{"compound": "D022 vanadium trialuminide", "space_group": "I4/mmm, #139", "method": "HSE06", "density of states N(E) averaged over approximately EF ± 0.4 eV [states/eV per atom]": 0.179}
{"compound": "rhombohedral In2Se6Zn3", "space_group": "R3, #146", "method": "PBEsol", "theoretical Eg [eV]": 0.85}
{"compound": "monoclinic ordered Ge0.5Si1.5C3", "space_group": "Cm, #8", "system": "at a pressure of 15 GPa", "method": "r2SCAN", "density of states N(E) averaged over approximately EF ± 0.2 eV [states/eV per atom]": 0.138}
{"compound": "tetragonal GeRu3SiZn", "space_group": "I4/mmm, #139", "method": "MACE-MPA-0 (machine-learned potential)", "V/N [Å3/atom]": 13.4}
{"compound": "rhombohedral MoB3 (molybdenum triboride)", "space_group": "R-3m, #166", "method": "PBEsol+DMFT", "largest lasting magnetic moment of any d shell in the paramagnetic regime [μB]": 0.000, "maximum equal-time d-shell moment [μB]": 1.714, "quasi-particle mass in units of the bare band mass": 1.044}
{"compound": "tetragonal LaPtSi3", "space_group": "I4mm, #107", "method": "r2SCAN+SOC", "density of states N(E) averaged over approximately EF ± 0.2 eV [states/eV per atom]": 0.266}
{"compound": "V6PtGa", "space_group": "Pm-3", "method": "PET-OMat-S (machine-learned potential)", "arithmetic mean of the Voigt and Reuss shear moduli [GPa]": 75.83, "Hill-averaged Young's modulus [GPa]": 199.9, "single-crystal elastic constant C11 [GPa]": 338.6, "single-crystal elastic constant C12 [GPa]": 105.2, "single-crystal elastic constant C44 [GPa]": 56.43, "VRH Poisson's ratio": 0.318}
{"compound": "Rb4Se3S", "space_group": "P3m1", "method": "rev-vdW-DF2", "formation enthalpy [eV atom⁻¹]": -0.98}
{"compound": "Cs2Te5", "space_group": "C2/m", "method": "r2SCAN", "shear sound speed (polycrystalline) [km s⁻¹]": 1.224, "θD from the mean sound velocity [K]": 115.2}
{"compound": "δ-Al3Pd2", "space_group": "P-3m1, #164", "system": "biaxial ε∥ = +2%, (11-20) plane", "method": "SCAN", "density of states N(E) averaged over approximately EF ± 0.2 eV [states/eV per atom]": 0.219, "avg. in-plane stress (+ = tension) [GPa]": 5.120}
{"compound": "orthorhombic Cu3O4Sr", "space_group": "Cmmm, #65", "method": "MACE-MPA-0 (machine-learned potential)", "bulk modulus [GPa]": 74}
{"compound": "monoclinic ordered GaAlTe1.5S1.5", "space_group": "Cm, #8", "method": "rVV10", "bulk modulus [GPa]": 34}
{"compound": "orthorhombic CGeSi", "space_group": "Imm2, #44", "system": "-3% strain applied along the [100] axis", "method": "GFN1-xTB (tight binding)", "remark": "without LO-TO splitting", "highest phonon wavenumber at q = 0 (without LO–TO splitting) [cm^-1]": 604}
{"compound": "orthorhombic Au2Si", "space_group": "Cmc21, #36", "method": "r2SCAN+rVV10", "remark": "doubtful: it includes the strain energy of another functional's geometry", "relative energy E_rel (reference: Fm-3m structure) [meV atom⁻¹]": 16.74}
{"compound": "HgZn5S4Te2", "space_group": "R3", "system": "+4.5% shear strain between [11-20] and [0001]", "method": "SCAN0", "theoretical Eg^dir [eV]": 2.304}
{"compound": "tetragonal RbAlO2 (rubidium aluminate)", "space_group": "I-42d, #122", "method": "rVV10", "V/N [Å3/atom]": 15.8, "expt.": "RbAlO2 (Fd-3m): volume = 15.47 Å³/atom (diffraction)"}